| Compound | Symmetry | Case | Theory | Result | lab value |
|---|---|---|---|---|---|
| ZnTcO3F3 | R3 | - | r2SCAN+rVV10 | net spin moment 0.00 Bohr magnetons per atom | - |
| KMgBi | P4/nmm | temperature: 300 | r2SCAN | lattice thermal conductivity κ_L in the c direction at 300 K from the phonon BTE with the r2SCAN functional 1.03 W/m·K | thermal conductivity = 0.929 W/(m K) (single crystal, along c, 300 K, steady-state heater and sink) |
| Ti4SnC3 | P6_3/mmc | - | r2SCAN | density 5.76 g/cm3; E_coh 6.52 eV per atom; electronic DOS g(E_F) 0.326 per eV per atom | - |
| Sr2AuO3 | C2/m | (11-2) surface | r2SCAN | surface energy γ 0.47 J m-2 | - |
| gallium tantalate | Cmmm | - | r2SCAN | density 8.01 g/cm3; E_coh 6.35 eV per atom | - |
| Sc4Nb2C5 | P-3m1 | - | r2SCAN | G 97 GPa; elastic modulus 241 GPa | - |
| GeSi2C3(310) surface | Cmc2_1 | - | r2SCAN | surface energy γ 2.43 J m-2 | - |
| KTi4AsO2Te2 | P4/mmm | - | r2SCAN | E_f -1.74 eV per atom | - |
| IrGa2Al | P6_3/mmc | - | r2SCAN | E_f -0.42 eV per atom | - |
| MgTa2O6 | P42/mnm | - | r2SCAN | density 7.81 g/cm3; energy above the convex hull of competing phases 6 meV/atom; E_coh 6.99 eV per atom | - |
| Cs3Mo2O8 | C2/m | - | r2SCAN+U | E_f -2.02 eV per atom | - |
| SrLaMnAlO6 | P4/nmm | - | r2SCAN+rVV10 | G 135 GPa; elastic modulus 331 GPa | - |